DFT results

| Formula | Symmetry | System | Functional | Incompressibility [GPa] | experiment |
|---|---|---|---|---|---|
| gallium oxide Ga2O3 | R-3c, rhombohedral | in the Al2O3 lattice | GGA-PBE | 357 | unstrained Ga2O3 (R-3c): bulk modulus 220 GPa (powder, synchrotron X-ray diffraction in a diamond-anvil cell) |